Q: What does B3LYP give for C5P4 (R3c) (at 0.5 GPa)?
A: The calculated minimum vertical band gap is 3.841 eV.

Q: What does RS-DDH give for Al2CO (P-4m2) (-2% biaxial strain in the (001) plane)?
A: The calculated minimum vertical band gap is 2.371 eV.

Task: estimate the PBE0-1/3 result for Ga3InS2Te2 (P3m1) (at 3 gigapascals).
Answer: calculated minimum vertical band gap 1.874 eV

Q: What does DFT-r2SCAN give for BiHf2NaO6 (Imm2)?
A: The calculated minimum vertical band gap is 3.812 eV.

Task: estimate the EV93 result for Li2CdSnBr6 (R3) (+1.5% biaxial strain in the (10-10) plane, other dimensions held).
Answer: calculated minimum vertical band gap 2.904 eV

Task: estimate the HSE06+D3(BJ) result for ZrTiSe4Br4 (C2) (on the lattice of ZrTiS4Br4).
Answer: calculated minimum vertical band gap 1.730 eV

Task: estimate the DFT-HSE06 result for AlAs (P4_2/mnm).
Answer: calculated minimum vertical band gap 2.308 eV
Experimentally, AlAs (zincblende, F-43m) has a smallest direct gap of 3.03 eV (300 K, excitonic gap, high impurity content, photoluminescence).

Q: What does AK13 give for anatase TiO2 (I41/amd) (+3% shear strain between [100] and [001])?
A: The calculated minimum vertical band gap is 2.840 eV.
When unstrained TiO2 (anatase, I41/amd) is measured, the smallest direct gap is 3.98 eV (experiment quoted from earlier work).

Task: estimate the DFT-HSE06 result for InNbO3 (P4mm).
Answer: calculated minimum vertical band gap 2.632 eV

Q: What does DFT-r2SCAN give for As6Ga7N (R3) (fixed Al7NAs6 cell)?
A: The calculated minimum vertical band gap is 0.741 eV.

Q: What does HLE17 give for Cd2PbRb2S4 (C2/m)?
A: The calculated minimum vertical band gap is 2.742 eV.

Task: estimate the DFT-PBEsol result for Mg2Se3Sn2Te (Cm).
Answer: calculated minimum vertical band gap 0.702 eV